Crystal; Symmetry; Case; Theory; Remark; Result; lab value
Zr₂Hf₃N₅; #166; -; MACE-MPA-0 (machine-learned potential); -; ΔE_f -1.80 eV atom⁻¹; -
PtZrS₄; -; free-standing 2D crystal, -2% uniaxial strain in its plane, at right angles to a shortest lattice vector; DFT-PBE; -; ionisation energy 5.96 eV; -
Ni₂Ti₂GeSi; #11; +0.5% biaxial strain in the (010) plane; DFT (LDA); -; V/N 12.8 Å³/atom; -
L12 FePt3; Pm-3m; -; revPBE; not the ground state; total magnetic moment per atom 1.10 μ_B/atom; Fe0.25Pt0.75 (alloy, Fm-3m): saturation moment per atom = 0.94 μB (4.2 K, magnetization)
Zr₂HfGeO₈; #115; at 12 GPa; DFT-PBEsol; -; ΔV/V_0 -5.580 %; -
SnTiSr₂O₆; #123; at 9 GPa; DFT-PBEsol; -; "lattice constant a 5.535 Å; unit-cell parameter c 3.929 Å; density 6.039 g/cm^3; average nearest-neighbor distance 2.097 Å; smallest first-neighbour distance of tin 1.965 Å; longest center-to-vertex distance in the Sn coordination polyhedron 2.007 Å"; -
ZnNi₄; #166; -2.4% uniaxial strain along [0001], other dimensions held; DFT-PBE; -; "density of states within about 0.2 eV of the Fermi energy 1.383 states/eV per atom; spin polarization near the Fermi level -62.62 %; maximum spin magnetic moment on a single atom 0.610 Bohr magnetons; energy relative to the unstrained structure 6.868 meV/atom; uniaxial stress (tension positive) -8.534 GPa"; -
NbAgCl₆; -; free-standing 2D crystal, on the lattice of NaNbCl6; HSE06@PBE; -; calculated E_gap 3.20 eV; -
Ta6RhPt; P4/mmm; -; DFT-r2SCAN; -; density of states within about 0.2 eV of the Fermi energy 0.753 states/eV per atom; -
ScCdInC2; P-4m2; -; DFT-PBEsol; -; V/N 17.1 Å³/atom; -
hexagonal InNi₂; -; at 6 GPa; revTPSS; doubtful; density of states within about 0.2 eV of the Fermi energy 0.597 states/eV per atom; -
Mn₂LaGe₂; #139; -; DFT-PBEsol; -; V/N 17.5 Å³/atom; -
Ga₂Al₂P₂AsSb; #8; -; HSE06@PBE; -; calculated E_gap 1.24 eV; -
Sn₂CuAg₅; #71; -; DFT-PBE; -; ΔE_f 0.09 eV atom⁻¹; -
Sn6S5Se; Amm2; at 0.5 GPa; DFT-PBEsol; -; "lattice constant a 12.18 Å; b lattice parameter 4.054 Å; unit-cell parameter c 11.28 Å; density 5.673 g/cm^3; average nearest-neighbor distance 2.612 Å; smallest first-neighbour distance of selenium 2.726 Å"; -
SnSi₃CGe₃; #8; -1.5% uniaxial strain along [010]; GFN1-xTB (tight binding); -; calculated E_gap 0.00 eV; -
Ni₃Fe₅; #65; +2.4% biaxial strain in the (100) plane, other dimensions held; DFT (LDA); doubtful; "density of states within about 0.2 eV of the Fermi energy 1.289 states/eV per atom; spin polarization near the Fermi level 18.04 %; maximum spin magnetic moment on a single atom 2.003 Bohr magnetons; energy relative to the unstrained structure 19.32 meV/atom; mean biaxial stress (tension positive) 12.56 GPa"; -
AlB2-type NbB₂; #191; -; DFT (LDA); -; "density of states within about 0.2 eV of the Fermi energy 0.327 states/eV per atom; avg. Fermi velocity v_F 8.356 10⁵ m/s"; -
Sn₂TiZr; #31; -0.75% biaxial strain in the (010) plane; DFT-r2SCAN; -; "lattice constant a 4.206 Å; b lattice parameter 7.340 Å; unit-cell parameter c 5.570 Å; density 7.271 g/cm^3; average nearest-neighbor distance 2.813 Å; smallest first-neighbour distance of zirconium 2.871 Å"; -
TiZrPb₂O₆; #87; +3% biaxial strain in the (001) plane, other dimensions held; DFT-PBE; doubtful: the result may have an error that comes from the set-up or the analysis; electron band mass 0.82 m_e; -
GaSc₂Y₂N₅; #12; on the lattice of Y2Sc2InN5; DFT-r2SCAN; -; electron band mass 0.35 m_e; -
Al₂ErGe₂; #164; -; DFT-r2SCAN; -; "density of states within about 0.2 eV of the Fermi energy 0.965 states/eV per atom; spin polarization near the Fermi level -82.47 %; maximum spin magnetic moment on a single atom 2.475 Bohr magnetons"; -
Pd₆GeSi₂; #174; -1% uniaxial strain along [0001]; PBE+SOC; doubtful: the k-mesh, or the interpolation on it, may be too coarse; density of states within about 0.2 eV of the Fermi energy 0.214 states/eV per atom; -
MoWO₆; #74; +3.6% uniaxial strain along [001], other dimensions held; DFT (LDA); doubtful: the gap is so narrow that the bands may be crossed or inverted; calculated smallest direct gap 0.145 eV; -
Sn₂SSe; -; free-standing 2D crystal; HSE06@PBE; -; ionisation energy 4.70 eV; -
Li2PdO2; C2/m; -; DFT-r2SCAN; -; density of states within about 0.4 eV of the Fermi energy 0.488 states/eV per atom; -
In2AlNP2; P3m1; at 4.5 GPa; DFT-PBE; -; density of states within about 0.2 eV of the Fermi energy 0.087 states/eV per atom; -
BaMnS3; P63/mmc; spins ferromagnetic; DFT-HSE06; -; maximum spin magnetic moment on a single atom 3.397 Bohr magnetons; -
RuCuZn4; P6/mmm; -; SevenNet-0 (machine-learned potential); -; lowest zone-center optical phonon frequency (negative if imaginary) -48.49 cm⁻¹; -
Li₂Ag₂OI₂; #139; -; DFT-PBEsol; -; electron band mass 0.23 m_e; -
Ga₅InTe₆; -; free-standing 2D crystal, +1.2% biaxial strain in its plane; DFT-r2SCAN; -; "average nearest-neighbor distance 2.591 Å; geometric thickness (center to center of the outermost atoms) 5.487 Å; smallest first-neighbour distance of indium 2.591 Å; longest center-to-vertex distance in the In coordination polyhedron 2.842 Å"; -
Al2ScN3; P3m1; +1.5% uniaxial strain along [1-100]; AM05; -; calculated smallest direct gap 3.015 eV; -